{"compound": "CeSi (cerium monosilicide)", "space_group": "Pnma, No. 62", "method": "AM05", "unit-cell parameter a [angstrom]": 8.098, "lattice constant b [angstrom]": 3.834, "c-axis lattice parameter [angstrom]": 5.734, "expt.": "a = 8.3, b = 3.955, c = 5.952 Å (diffraction, on the paper's own axes)"}
{"compound": "B3 beryllium telluride", "method": "OFR2", "unit-cell parameter a [angstrom]": 5.639, "expt.": "a = 5.59 Å (zincblende)"}
{"compound": "KB3O5 (potassium triborate)", "space_group": "P2_1/c, No. 14", "method": "PBE", "unit-cell parameter a [angstrom]": 9.514, "lattice constant b [angstrom]": 6.725, "c-axis lattice parameter [angstrom]": 21.364, "∠(a, c) [degrees]": 94.01}
{"compound": "Ba2V2Te2O11", "space_group": "P2_1/m, No. 11", "method": "r²SCAN", "unit-cell parameter a [angstrom]": 7.522, "lattice constant b [angstrom]": 7.675}
{"compound": "A15 triniobium germanide", "space_group": "Pm-3n, No. 223", "method": "RPBE", "unit-cell parameter a [angstrom]": 5.193, "expt.": "a = 5.143 Å (A15, CVD, unirradiated, about 76 at% Nb, X-ray diffraction)"}
{"compound": "spinel cadmium selenochromite", "method": "r2SCAN0", "unit-cell parameter a [angstrom]": 10.788, "expt.": "a = 10.721 Å (spinel)"}
{"compound": "La3CuO2S3", "space_group": "Pnma, No. 62", "method": "PBE", "unit-cell parameter a [angstrom]": 14.096, "lattice constant b [angstrom]": 3.946, "c-axis lattice parameter [angstrom]": 12.593, "expt.": "a = 14.032, b = 3.934, c = 12.521 Å (diffraction, on the paper's own axes)"}
{"compound": "B20 MnSi", "space_group": "P213", "method": "optB88-vdW", "unit-cell parameter a [angstrom]": 4.528, "expt.": "a = 4.56 Å (cubic)"}
{"compound": "CsYCdSe3", "space_group": "Cmcm, No. 63", "method": "RPBE", "unit-cell parameter a [angstrom]": 4.370, "lattice constant b [angstrom]": 16.916, "c-axis lattice parameter [angstrom]": 11.399, "expt.": "a = 4.239, b = 15.819, c = 11.064 Å (153 K, diffraction, on the paper's own axes)"}
{"compound": "o-terbium manganite", "method": "r2SCAN+D4", "unit-cell parameter a [angstrom]": 5.819, "lattice constant b [angstrom]": 7.359, "c-axis lattice parameter [angstrom]": 5.260, "expt.": "a = 5.302, b = 5.856, c = 7.4 Å (orthorhombic distorted perovskite, 300 K, Pbnm setting, powder neutron diffraction, on the paper's own axes)"}
{"compound": "β-gallium monosulfide", "space_group": "P6_3/mmc, No. 194", "method": "vdW-DF-cx", "unit-cell parameter a [angstrom]": 3.583, "c-axis lattice parameter [angstrom]": 15.537, "expt.": "a = 3.587, c = 15.504 Å (2H hexagonal (beta), X-ray diffraction)"}
{"compound": "BaAl4Se7", "space_group": "Pc", "method": "r²SCAN", "unit-cell parameter a [angstrom]": 7.696, "lattice constant b [angstrom]": 6.575, "c-axis lattice parameter [angstrom]": 14.841, "∠(a, c) [degrees]": 121.03}